Simulation summary

formula  symmetry  case  functional  V/N [Å³ per atom]  experiment
SrZr3CS5  P-1, No. 2  -  r²SCAN  21  -
U2Co2Al  Immm  -  r²SCAN  17  -
NiMoO3  Cmcm, No. 63  -  r²SCAN+U  10  -
Ti4NiSi  P4/mcc  -  r²SCAN  15  -
Ca4Cu2Fe2O9  Pmc21, No. 26  -  r²SCAN+U  12  -
RhZrTe4  P2/m, No. 10  -  r²SCAN+rVV10  28  -
Bi2SbTe5  P-3m1, No. 164  -  r²SCAN+rVV10  34  -
SiS2  P21/c  no spin  r²SCAN+rVV10  23  SiS2 (I-42d): volume 21.34 Å³/atom (diffraction)
N2SeS2Cl  Pbca, No. 61  -  HSE06+D3  20  -
Ag3AlGe2  Imma  -  r²SCAN  19  -
SnNbO3F  Cc, No. 9  -  HSE  15  -
Bi2O3  P3  -  r²SCAN  20  Bi2O3 (P-421c): volume 16.91 Å³/atom (diffraction)
HfCu2  Cmme, No. 67  spin polarization neglected  r²SCAN  15  -
NiCr2GeO6  Pnma, No. 62  -  r²SCAN+U  11  -
WSbO5  P21/c, No. 14  -  r²SCAN+rVV10  12  -
Sr5P2O2  P4/nmm, No. 129  -  r²SCAN  25  -
MoNi3As3  C2/m, No. 12  -  r²SCAN+rVV10  14  -
Cr3Ni3Pd  P4/mmm, No. 123  -  r²SCAN  12  -
LaBiZnO4  Pc, No. 7  -  r²SCAN+rVV10  15  -
Sb2Po2Te  P-3m1, No. 164  -  r²SCAN+rVV10  35  -
W5Be4B2  I4/mmm  -  r²SCAN  11  -
elemental sulfur  I4mm, No. 107  -  rev-vdW-DF2  32  S (Fddd): volume 25.32 Å³/atom (diffraction)
Cu2Hg2SnO5  P-1, No. 2  -  r²SCAN+U+rVV10  15  -
Mg2Fe2Se5  C2/m  -  r²SCAN+rVV10  23  -
MgSnO  Pmmm  -  r²SCAN+rVV10  15  -
zirconium(IV) oxide  P-6, No. 174  spin polarization neglected  r²SCAN  10  ZrO2 (P21/c): volume 11.70 Å³/atom (diffraction)
CaTi3O6  Ia-3, No. 206  -  r²SCAN  11  -
AgRuTaO5  P21/c, No. 14  -  r²SCAN  12  -
Ti5As2  C2/m  -  r²SCAN+rVV10  16  -
Na3Co4Sn13  Pm-3n, No. 223  -  r²SCAN  22  -
ScHf2N  P2/m  -  r²SCAN  17  -
Al2VO4  P4122, No. 91  -  HSE  10  -